DFT results

* Ga2AlAsTe3(001) surface (Cm, No. 8): r2SCAN+rVV10 (remark: from the mean of two faces 0.5 eV apart) semi-local DFT electron affinity (EA) 4.38 eV, E_vac − E_VBM (semilocal DFT) 4.85 eV
* InSb-I: GGA-PBEsol shear elastic modulus 21 GPa, Young's modulus 54 GPa; vs measured: shear modulus = 22.1 GPa (isotropic average of measured elastic constants), Young's modulus = 61.9 GPa (zincblende, isotropic polycrystal average)
* Sc7ZrN8 (P-43m), no spin: r²SCAN mean atomic volume 11.4 Å³/atom
* YCuTe2 (P2/m, No. 10): r2SCAN+rVV10 electron DOS mass 0.30 m0, m*_DOS,h 0.79 m0, minimum CB to CB+1 separation ΔE_min around the CBM 0.58 eV, smallest principal value of the conduction-band effective mass tensor 0.21 m0, m*e along the heaviest axis 0.47 m0, splitting between the spin-up and spin-down conduction band minima 0.00 eV
* TaCoNi2 (Amm2, No. 38): r²SCAN bulk elastic modulus 231 GPa
* HfZr4O(10-1) surface (C2/c, No. 15): r²SCAN surface formation energy 2.09 J m-2
* TlBa2SbO6 (Fm-3m, No. 225): r²SCAN mean atomic volume 14.9 Å³/atom
* Ca2Zn12Al5 (R-3m, No. 166): DFT-LDA mean atomic volume 15.6 Å³/atom